Computed values

We ran r²SCAN on ordered Ga₀.₅Al₀.₅N [No. 156] (-2.4% equibiaxial strain in (10-10)) and found that its atomic volume is 10.6 Å³/atom. In the lab, unstrained MgCu2SiS4 (Pmn21) shows a volume of 18.83 Å³/atom (293 K, diffraction). We ran r²SCAN on MgCu₂SiS₄ [No. 121] (+2.25% equibiaxial strain in (001)) and found that its atomic volume is 18.9 Å³/atom. When SrMg₅As₄ [No. 164] is calculated with DFT-LDA, the atomic volume is 22.0 Å³/atom. We ran MACE-MPA-0 (machine-learned potential) on CaScSe2 [P4/mmm] and found that its atomic volume is 23.2 Å³/atom. We ran GGA-PBEsol on ordered GaSe₀.₅S₀.₅ [No. 160] and found that its atomic volume is 19.4 Å³/atom. When PbSnS₂ [No. 166] is calculated with HSE, the atomic volume is 25.6 Å³/atom. We ran DFT-LDA on MgIn2ZrN4 [I-42m] and found that its atomic volume is 14.6 Å³/atom. When Ti₃GaC [No. 63] (-2.4% [001] uniaxial strain) is calculated with MACE-MPA-0 (machine-learned potential), the atomic volume is 14.0 Å³/atom.